DFT results

Crystal; Space group; System; measured; Method; Theoretical bandgap [eV]
Zn8SeTe7; P3m1; -3% biaxial strain in the (10-10) plane; -; GW (G₀W₀@r²SCAN); 1.75
body-centered tetragonal Sn; I4/mmm; -; Sn (Fd-3m): band gap 0 eV (at an unstated temperature); HSE; 0.00
CsSiH2; C2; -; -; r²SCAN; 2.54
ordered Mg0.4Hg0.4Zn0.2S; I-4m2; -; -; SCAN+rVV10; 1.36
ordered Ge0.25Si0.75; R3m; +0.8% (0001) biaxial strain; -; HSE; 1.08
RbLaO2; P63/mmc; on the lattice of KLaO2; -; HSE; 4.95
Sc2Ge; P63/mmc; -; -; HSE12+SOC; 0.00
hafnium molybdenum nitride Hf2MoN3; Immm; -; -; GGA-PBEsol; 0.00
IrRhZnAl; F-43m; -2.4% biaxial strain in the (110) plane, other dimensions held; -; LDA (VWN); 0.00
ordered Mo0.5W0.5GeSi; Cmmm; -; -; MS-PBEl; 0.00
AuAsO2; P21/m; -; -; M06-2X; 5.40
ordered CdS0.25Se0.75; Pm; +1.6% (001) biaxial strain; -; GW (G₀W₀@HSE06); 1.62